* CdZn₃STe₃ [R3m, no. 160]: PET-MAD-S 1.6 (machine-learned potential) isotropic shear modulus μ (Hill approximation) 22.11 GPa, E_VRH 57.64 GPa, elastic modulus C11 81.80 GPa, elastic modulus C12 32.13 GPa, elastic modulus C13 30.31 GPa, elastic modulus C33 90.89 GPa
* ordered Mg₀.₂₅Zn₀.₇₅O [P4̄3m, no. 215], under 8 GPa: DD-r2SCANH computed band gap 4.07 eV [measured: Mg0.25Zn0.75O (alloy, wurtzite, P63mc): band gap = 3.8 eV (film, 300 K, optical absorption)]
* AlInSbBi [Pmm2, no. 25]: HSE06 (remark: without LO-TO splitting) highest phonon wavenumber at q = 0 (without LO–TO splitting) 302 1/cm
* Mg₄InGaSb₂N₈ [Pm, no. 6]: LDA (remark: doubtful: it includes the strain energy of another functional's geometry) heat of formation -0.54 eV atom⁻¹
* LuZrTaO₆ [P4₂nm, no. 102]: r2SCAN (remark: without LO-TO splitting) highest phonon wavenumber at q = 0 (without LO–TO splitting) 822 1/cm
* wurtzite beryllium selenide, [11̄00]–[112̄0] shear strain: +1.5%: GW (G0W0 from r2SCAN) computed smallest valence-to-conduction band gap at the same k-point 5.461 eV [measured: unstrained BeSe (zincblende, F-43m): smallest direct gap = 5.5 eV (direct gap at zone centre)]
* vanadium dioxide (VO₂) [Pnnm, no. 58], using the MnO₂ cell parameters: HSE12s net magnetization 0.33 μB per atom
* L12 VRh₃: MACE-MPA-0 (machine-learned potential) (remark: without LO-TO splitting) highest phonon wavenumber at q = 0 (without LO–TO splitting) 200 1/cm
* NbMoSi₄ [C2/m, no. 12], under 4.5 GPa: r2SCAN+D3(BJ) computed band gap 0.00 eV
* monoclinic zinc tungstate, uniaxially strained by -1.2% along [001]: SevenNet-0 (machine-learned potential) volume 11.5 Å^3/atom [measured: unstrained ZnWO4 (P2/c): volume = 11.03 Å³/atom (diffraction)]
* Zn₂CdC₃N₆ [C2/m, no. 12]: r2SCAN direction-averaged optical dielectric constant 4.382, static refractive index n(0) averaged over directions 2.093
* HfCuGa [P-6m2]: PBEsol elastic modulus C33 196.1 GPa, elastic modulus C44 104.2 GPa, Γ-point frequency of the computational cell's topmost phonon branch 258.9 1/cm, Hill-averaged Poisson ratio 0.249, polycrystalline longitudinal sound velocity 4.822 km s⁻¹, polycrystalline transverse sound velocity 2.789 km s⁻¹
* Mg₂Si₂GeO₈ [C2, no. 5]: r2SCAN+D3(BJ)-ATM lowest ω_opt(Γ) (< 0 if imaginary) 204.9 1/cm, direction-averaged optical dielectric constant 3.051, static refractive index n(0) averaged over directions 1.747
* Ag₂HfCl₆ [R3̄, no. 148]: LDA effective mass of electrons 1.12 mₑ
* cupric oxide (CuO) [P4₂/mmc, no. 131]: MACE-MPA-0 (machine-learned potential) lowest ω_opt(Γ) (< 0 if imaginary) 141.6 1/cm
* KRbLaYTe₂S₂ [P2/m, no. 10]: GW (G0W0 from r2SCAN) computed band gap 3.01 eV
* Fr6H2Br3Cl [Cm]: r2SCAN heat of formation -1.43 eV atom⁻¹
* Al₄PAsSb₂ [Amm2, no. 38], using the Ga₄PAsSb₂ cell parameters: r2SCAN mean NN distance 2.482 Å, ⟨d_NN⟩ (Al site, 4-fold coordination) 2.535 Å
* ordered Sr₀.₅Ca₀.₅Au [Amm2, no. 38]: PET-OMat-S (machine-learned potential) isotropic shear modulus μ (Hill approximation) 17.81 GPa, E_VRH 46.71 GPa, Hill-averaged Poisson ratio 0.311, polycrystalline longitudinal sound velocity 2.903 km s⁻¹, polycrystalline transverse sound velocity 1.519 km s⁻¹, Debye temperature from elastic constants 166.5 K
* YMoC2 [P63/mmc], on the lattice of ScMoC2: HSE12+SOC near-Fermi-level density of states (DOS, window half-width ≈ 0.2 eV) 0.298 states/eV per atom
* KH₄WNS₄ [I4̄, no. 82]: rev-vdW-DF2 volume 19.6 Å^3/atom
* TiCd2 [P4/nmm]: vdW-DF-C09 (remark: doubtful) near-Fermi-level density of states (DOS, window half-width ≈ 0.2 eV) 0.595 states/eV per atom
* ordered Ba₂Zn₀.₅Cd₀.₅ [Cmmm, no. 65]: PBEsol near-Fermi-level density of states (DOS, window half-width ≈ 0.2 eV) 1.067 states/eV per atom, isotropic shear modulus μ (Hill approximation) 10.53 GPa, E_VRH 25.85 GPa, Hill-averaged Poisson ratio 0.228, polycrystalline longitudinal sound velocity 2.498 km s⁻¹, polycrystalline transverse sound velocity 1.484 km s⁻¹
* Ag₅Al [P4/mmm, no. 123]: r2SCAN volume 16.9 Å^3/atom